Simulation summary

ordered Na0.5Li0.5LaHf2O6 (P1); HSE06; calculated electronic band gap 5.45 eV
tantala (I4/mmm); revPBE; calculated direct band gap 1.741 eV [expt.: Ta2O5 (Amm2): band gap = 4.0 eV (powder, diffuse reflectance)]
ordered Sc0.5In0.5N (R-3m); WC; average electron effective mass 0.40 m_0
Bi1 La2 Mg1 O6 (R-3), under 12 GPa; PET-MAD-S 1.6 (machine-learned potential); atomic volume 12.8 Å3/atom